Simulation summary

compound, space group, case, functional, theoretical Eg [eV], measured
Y₂ZnC, P6₃/mmc, -, HSEsol, 0.00, -
TiTa₃V₂N₆, R32, on the lattice of TiTa3Nb2N6, HSE03, 0.00, -
L12 Fe3Pt, Pm-3m, -, WC, 0.00, -
AuCl, I4₁/amd, -, HSE06@PBE, 2.36, -
TiNi5Sb, P4/mmm, on the lattice of TiPd5Sb, LAK, 0.00, -
Nb₂Rh₂In, I4/mmm, -, DFT-r2SCAN, 0.00, -
YPd₂Ge₂, I4/mmm, -, DFT-r2SCAN, 0.00, -
SrAgCuZn, R3m, -, optB88-vdW, 0.00, -
CuAgAl₂C₂O₂Cl₈, P1, +0.75% uniaxial strain along [010], vdW-DF3-opt2, 3.57, -
Th₃P₄, R-3m, -, B1WC, 0.37, Th3P4 (I-43d): band gap 0.44 eV (experimental value quoted from Schoenes et al.)
Li₆PO₅F, F-43m, -, DFT-HSE06, 7.19, -
WMo3S6Te2, P3m1, -, r2SCAN+SOC, 0.41, -
CaMgTe₂, P4/mmm, -, TM, 0.34, -
Ti₂TaMoNb₂C₆, C2, -, rMS-RPBEl, 0.00, -
Zr2InMg, P4/mmm, on the lattice of Zr2InAl, r2SCAN+SOC, 0.00, -
AuAlS₂, P6₃/mmc, -, PBEsol+D3(BJ), 1.27, -
Y₂Si₂S₇, C2/m, -, DFT-HSE06, 2.47, -
ordered RhAsSe₀.₂₅S₀.₇₅, R3, -, DD-r2SCANH, 1.61, -
Si₅CGe₄, I-4m2, at 12 GPa, DFT-r2SCAN, 0.00, -
MgMnPt₂, Pmmm, "+2.25% uniaxial strain along [110], other dimensions held", DFT-r2SCAN, 0.00, -
CrVO4-type InVO₄, -, +2.25% shear strain between [010] and [001], evGW0@r2SCAN, 5.97, -
MnHgSeTe, Cm, -, HISS, 0.89, -
pyrite-type RuSe₂, -, -, mBEEF, 0.76, "band gap 0.76 eV (single crystal, optical absorption)"
TaMoIr₂, I-4m2, on the lattice of TaFeIr2, r2SCAN+rVV10, 0.00, -